Calculated properties

With PBEsol, we obtain for a film with its surfaces parallel to the (111) planes of Sn (~8 Å thick, outermost Sn replaced by Ge) (remark: doubtful) an E_vac − EF of 4.3 eV.
Calculations on InGaAlP₃ [P3m1] with PET-OMAD-S (machine-learned potential) yield a cell volume per atom of 22 Å^3/atom.
With SCAN, we obtain for the (110) surface of zincblende AlP (9.7 Å thick film) (remark: doubtful: it includes the strain energy of another functional's geometry) a surface energy per unit area of 1.1 J/m².
With MACE-MPA-0 (machine-learned potential), we obtain for antimony incorporated on the tellurium sublattice in ordered PbTe₀.₅S₀.₅ [P4/mmm] (substituted fraction x = 1/8) a substitutional energy of 1.0 eV.
Calculations on hafnium incorporated on the tantalum sublattice in Li₅TaO₅ [C2/m] (substituted fraction x = 1/6) with PBE yield a net spin magnetisation per cell of 0.999 μB and a largest local magnetic moment (spin contribution) of 0.153 μB.
With PBEsol, we obtain for brunogeierite (GeFe₂O₄) a formation enthalpy of -1.3 eV per atom.
Calculations on the (110) surface of Heusler MnCo₂Si [Fm3̄m] (7.9 Å thick film) with PBEsol yield an avg. NN distance rNN of 2.350 Å, a film thickness t from the outermost nuclear positions of 6.117 Å and a minimum distance between any two atoms of 2.290 Å.
Calculations on a neutral magnesium antisite on the silicon site in MgSiO₃ [R32] (pure-element reservoirs, 40-atom supercell) with SevenNet-l3i5 (machine-learned potential) yield a ΔEf of 3.6 eV.
With r2SCAN, we obtain for the (010) surface of NbMnP [Pnma] (7.2 Å film) a calculated Eg of 0.0 eV.
With PBE, we obtain for the (110) surface of BaCuInH₆ [F4̄3m] (8.1 Å thick film) an E_vac − EF of 3.7 eV.
With PBE, we obtain for the (112̄0) surface of ordered In₀.₅Al₀.₅P [R3m] (6.0 Å thick film) a calculated minimum direct band gap of 0.686 eV. As measured, In0.5Al0.5P (alloy, F-43m) has a smallest direct gap of 2.69 eV (film, 5 K).
With PBE+U, we obtain for Mn substituting for Li in rock-salt LiBr [Fm-3m] (12.5% Mn) (remark: doubtful) a calculated largest energy gap near the Fermi level of 2.976 eV. In the lab, undoped LiBr (rock salt, Fm-3m) shows a band gap of 7.6 eV (mostly low-temperature values).
Calculations on Fe₂PCl [P4mm] with rev-vdW-DF2 yield a magnetic moment of 1.1 μ_B/atom.
Calculations on a neutral tin vacancy (next to 3 S and 3 Se) in a sheet of HfSn₂S₄Se₂ (cell size N_atoms = 27) with HSE06 (remark: doubtful) yield an electron affinity of 5.3 eV.
With PBEsol, we obtain for the (0001) surface of C40 NbSi2 [P6422] (11.0 Å film) an avg. NN distance rNN of 2.572 Å, a film thickness t from the outermost nuclear positions of 8.826 Å and a minimum distance between any two atoms of 2.544 Å.
With HSE06, we obtain for SrZrO₃ [Pnma] a calculated Eg of 5.2 eV.
With PET-MAD-S 1.6 (machine-learned potential), we obtain for ordered ZnSe₀.₄Te₀.₆ [R3m] a cell volume per atom of 26 Å^3/atom.
With PBEsol, we obtain for a neutral Sn vacancy in SiSn [F-43m] (32-atom cell) (remark: doubtful: the moment doesn't fit the electron count, so bands are partly filled on this k-mesh) a net spin magnetisation per cell of 0.535 μB and a largest local magnetic moment (spin contribution) of 0.019 μB.
Calculations on a nanosheet of ZrV₂O₆H₂ [P3̄m1] (1 monolayer) with MACE-MPA-0+D3(BJ) (machine-learned potential) yield a cleavage energy Ecl of 0.1 J/m².
Calculations on ordered Ge₀.₂₅Si₀.₇₅O₂ [C2] with BLYP yield a me* of 0.60 m₀.
Calculations on ordered Al₀.₅Ga₀.₅P₀.₅Sb₀.₅ [Pm] with r2SCAN yield a Debye temperature ΘD from the average sound velocity of 346.8 K.
Calculations on the (11-20) surface of CoNiCu [P3m1] (3.7 Å film) with PBEsol yield a surface energy per unit area of 2.5 J/m².
With PBEsol, we obtain for Na4MnFeCl8 [P2/m] a calculated largest energy gap near the Fermi level of 0.691 eV and a calculated HOMO-LUMO energy gap ΔEHL of 0.143 eV.
Calculations on SnPtSSe₃ [P3m1] with r2SCAN yield a D(E) averaged from about 0.4 eV below to about 0.4 eV above EF of 0.135 states/eV per atom.